Simulation summary

1. WZ InP: r²SCAN average volume per atom 25.8 Å3/atom; vs expt.: InP (F-43m): volume 25.41 Å³/atom (diffraction)
2. CuPS (Pnma), (100) surface: r²SCAN γ_surf 0.47 J/m²
3. Li4OI2 (I4/mmm), (001) surface: r2SCAN+D4 γ_surf 0.10 J/m²
4. Sr₄Sn₄O₁₁ (#1): r²SCAN ρ_calc 6.17 g/cm³, energy relative to competing phases 75 meV atom⁻¹, cohesive energy 5.05 eV atom⁻¹
5. HfZrRu₂(211) surface (#225): r²SCAN γ_surf 2.57 J/m²
6. ScCu₄Sn(111) surface (#216): r²SCAN H₂O adsorption energy using the regularized-restored SCAN (r²SCAN) functional -0.58 eV, NH₃ adsorption energy using the regularized-restored SCAN (r²SCAN) functional -0.85 eV, r2SCAN adsorption energy difference (H₂O minus NH₃) 0.271 eV
7. Ag₂GaAlTe₄ (#82): DD-r2SCANH with spin-orbit coupling Eg^dir − Eg (DD-r2SCANH) 0.00 eV
8. Sc₃As₂Se (#71), neutral Se vacancy, Se-rich: r²SCAN formation energy E_f 4.34 eV
9. Zr₂Sb (#139): r²SCAN elongation ratio of the Wulff shape 1, flatness of the minimum-surface-energy crystal shape 1, proportion of the equilibrium particle surface occupied by the dominant facet type 60 %, Wulff-averaged surface energy 1.33 J/m², ΔEf (5 nm particle) -0.498 eV atom⁻¹, Wulff shape sphericity Ψ 0.92
10. Sn3WO6 (C2/c), (110) surface: r²SCAN (remark: perhaps lowered by a distortion) γ_surf 0.24 J/m²
11. dolomite-type MgSn(BO₃)₂: HSE06 bulk modulus K at the HSE06 level 151 GPa, shear modulus (HSE06) 89 GPa, Young's modulus E from the HSE06 hybrid functional 223 GPa
12. Mn2Ir (Cmcm): r2SCAN, from the Fermi surface average Drude plasma frequency 3.55 eV
13. Pd₅B (#14), interstitial Be atom: r²SCAN binding energy (BE) of one additional Be atom 0.32 eV, ΔV on adding one Be atom 9.6 Å3, change in the cell's net magnetic moment due to a single beryllium interstitial 0.00 μ_B
14. Li₄BaMg₂ (#139): r2SCAN+rVV10 theoretical electronic band gap 0.00 eV
15. Sc₃S₂ (#166): r²SCAN E_form -1.69 eV atom⁻¹
16. La₁₀Se₁₉ (#86): r2SCAN+rVV10 E_form -2.10 eV atom⁻¹
17. LaGd3Ta12O36 (Cm): r²SCAN (remark: the magnetic order is undecided) magnetic moment per atom 0.13 μ_B/atom
18. Ba₂ZnTeO₆ (#166): r²SCAN ρ_calc 6.64 g/cm³, energy relative to competing phases -41 meV atom⁻¹, cohesive energy 4.69 eV atom⁻¹
19. YFeSi₃ (#107): r²SCAN average volume per atom 15.7 Å3/atom
20. ZnMn₃O₇ (#148): r²SCAN (remark: the magnetic order is undecided) largest atomic magnetic moment 2.50 μ_B, saturation magnetic polarisation Js 0.90 T, energy change from FM to the most stable non-FM ordering 0.0 meV per magnetic atom
21. AgAuTe (#12): r2SCAN+rVV10 E_form -0.06 eV atom⁻¹
22. rock-salt CaO (Fm-3m), interstitial N: the study of a defect (r2SCAN, against HSE06's band edges) ΔEf of the defect at midgap under optimal growth conditions for its formation 5.70 eV, ΔEf of the interstitial (EF at mid-gap, μ of the pure element) 4.67 eV
23. NaNiAsO4 (R-3): r²SCAN E_form -1.55 eV atom⁻¹
24. CuGe₂P₃(001) surface (#9): r2SCAN+rVV10 (remark: may be polar) γ_surf 1.04 J/m²